First-principles data

HSE12 run on tetragonal FrGaO₂ [I4̄2d, no. 122], ε_biax = -3.6% in the (001) plane, all other strains zero finished: theoretical smallest valence-to-conduction band gap at the same k-point = 5.494 eV
GW (G₀W₀@HSE06) run on tetragonal Br₆Rb₂Ti [I4/m, no. 87], fixed Rb₂ZrBr₆ cell finished: theoretical smallest valence-to-conduction band gap at the same k-point = 4.081 eV
rMGGAC run on CsKNaSb [P-3m1] finished: theoretical smallest valence-to-conduction band gap at the same k-point = 1.311 eV
DFT-HSE06 run on emplectite BiCuS₂, uniaxially strained by -1.6% along [001] finished: theoretical smallest valence-to-conduction band gap at the same k-point = 1.442 eV; vs lab value: unstrained BiCuS2 (Pnma): band gap = 1.65 eV
DD-RSH-CAM run on hexagonal FSY [P6̄m2, no. 187] finished: theoretical smallest valence-to-conduction band gap at the same k-point = 3.223 eV
DFT-HSE06 run on triclinic Ag₂AlGaSe₆Zn₂ [P1, no. 1] finished: theoretical smallest valence-to-conduction band gap at the same k-point = 1.373 eV
DFT-HSE06 run on rhombohedral AlInO₆SnSr [R3, no. 146], ε_biax = +2% in the (112̄0) plane, all other strains zero finished: theoretical smallest valence-to-conduction band gap at the same k-point = 4.368 eV
MN15-L run on Mg2HfTiN4 [P2/m], +1% uniaxial strain along [001] finished: theoretical smallest valence-to-conduction band gap at the same k-point = 1.182 eV
DFT-HSE06 run on monoclinic BiNbO₆Pb₂ [C2/m, no. 12] finished: theoretical smallest valence-to-conduction band gap at the same k-point = 2.854 eV
HISS run on rhombohedral Hg₂Mg₂S₃Se [R3m, no. 160], (112̄0) in-plane biaxial strain of -3% finished: theoretical smallest valence-to-conduction band gap at the same k-point = 1.450 eV, strain energy Es = 12.69 meV atom⁻¹, average in-plane stress (tensile positive) = -2.703 GPa
GW (G₀W₀@r2SCAN) run on trigonal LaO₃Y [P3̄m1, no. 164] finished: theoretical smallest valence-to-conduction band gap at the same k-point = 5.531 eV
AM05 run on triclinic Lu₃S₈Y [P1, no. 1] finished: theoretical smallest valence-to-conduction band gap at the same k-point = 2.051 eV
HSE12s run on monoclinic AsB₄N₂P [Pm, no. 6], under an applied pressure of 4.5 GPa (remark: doubtful) finished: theoretical smallest valence-to-conduction band gap at the same k-point = 0.968 eV
rVV10 run on galena (PbS) [Fm-3m] finished: theoretical smallest valence-to-conduction band gap at the same k-point = 0.450 eV; vs lab value: smallest direct gap = 0.41 eV (rocksalt, 300 K)
rev-vdW-DF2 run on 1T-Se₂Sn, uniaxially strained by +2% along [0001] (remark: doubtful: two programs disagree under rev-vdW-DF2) finished: theoretical smallest valence-to-conduction band gap at the same k-point = 0.843 eV; vs lab value: unstrained Se2Sn (P-3m1): smallest direct gap = 1.62 eV (optical measurement)
PBEsol+D3(BJ) run on Al3P2As [Imm2], at 2 GPa finished: theoretical smallest valence-to-conduction band gap at the same k-point = 1.439 eV
evGW@r2SCAN run on orthorhombic B₃N₂P [C222, no. 21] finished: theoretical smallest valence-to-conduction band gap at the same k-point = 2.815 eV
DFT-HSE06 run on Al3N2P [Imm2], -1.6% biaxial strain in the (001) plane finished: theoretical smallest valence-to-conduction band gap at the same k-point = 0.300 eV
DFT-PBEsol run on trigonal InLiTe₂ [P3̄m1, no. 164], uniaxially strained by -1.5% along [112̄0] (remark: doubtful: the gap is so narrow that the bands may be crossed or inverted) finished: theoretical smallest valence-to-conduction band gap at the same k-point = 0.828 eV; vs lab value: unstrained InLiTe2 (tetragonal, I-42d): band gap = 1.5 eV (direct)
DFT-HSE06 run on tetragonal AlCuSe₄Sn [I4̄, no. 82], (001) in-plane biaxial strain of -1% finished: theoretical smallest valence-to-conduction band gap at the same k-point = 1.748 eV, strain energy Es = 0.786 meV atom⁻¹, average in-plane stress (tensile positive) = -0.502 GPa
HSE06+D3(BJ) run on trigonal Ga₂GeO₆Zn [P3̄m1, no. 164] finished: theoretical smallest valence-to-conduction band gap at the same k-point = 1.234 eV
RS-DDH run on cubic NbRhSi [F4̄3m, no. 216], fixed NbRhGe cell finished: theoretical smallest valence-to-conduction band gap at the same k-point = 1.115 eV
WC run on zinc-blende AlAs [F-43m], +1.5% uniaxial strain along [110] finished: theoretical smallest valence-to-conduction band gap at the same k-point = 1.755 eV; vs lab value: unstrained AlAs (zincblende, F-43m): smallest direct gap = 2.95 eV (300 K)
DFT-HSE06 run on In4AlN5 [Imm2], +2.4% uniaxial strain along [010] finished: theoretical smallest valence-to-conduction band gap at the same k-point = 1.045 eV, strain energy Es = 4.691 meV atom⁻¹, axial stress under uniaxial loading (tensile positive) = 4.340 GPa
revTPSS run on SrLiBi [P-6m2] (remark: doubtful: the gap is so narrow that the bands may be crossed or inverted) finished: theoretical smallest valence-to-conduction band gap at the same k-point = 0.464 eV
HSEsol run on GeSi2 [I41/amd], +1.6% biaxial strain in the (001) plane finished: theoretical smallest valence-to-conduction band gap at the same k-point = 0.728 eV
DSH run on orthorhombic N₂SiZn, [001], [100] shear strain component = +3.6% (remark: doubtful: differences from other cells or methods may come from unequal k-meshes, smearings or other settings) finished: theoretical smallest valence-to-conduction band gap at the same k-point = 5.813 eV
DFT-HSE06 run on tetragonal GeSb₄SnZn₂ [I4̄, no. 82] finished: theoretical smallest valence-to-conduction band gap at the same k-point = 0.457 eV, directional harmonic mean hole mass ⟨1/mh*⟩⁻¹ = 0.066 m_0
DFT-HSE06 run on rhombohedral AlI₆In₂Rb [R3, no. 146] finished: theoretical smallest valence-to-conduction band gap at the same k-point = 2.569 eV
rMGGAC run on tetragonal Al₂Se₅ [I4/m, no. 87], uniaxially strained by -1% along [100] finished: theoretical smallest valence-to-conduction band gap at the same k-point = 2.444 eV
DFT-PBEsol run on rhombohedral H₄I₃NSn [R3, no. 146], fixed H₄SnNBr₃ cell (remark: doubtful: the gap is so narrow that the bands may be crossed or inverted) finished: theoretical smallest valence-to-conduction band gap at the same k-point = 0.543 eV
DFT-HSE06 run on trigonal AlBN₂ [P3m1, no. 156], ε_biax = +1% in the (0001) plane, all other strains zero finished: theoretical smallest valence-to-conduction band gap at the same k-point = 6.344 eV